Ba2Cu2P2Te2O13 (C2/c): calculated and measured properties

Volume. Calculations give 14.04 Å³/atom with r2SCAN and 14.02 Å³/atom with r²SCAN+U. Experiment gives 13.79 Å³/atom (293 K, diffraction).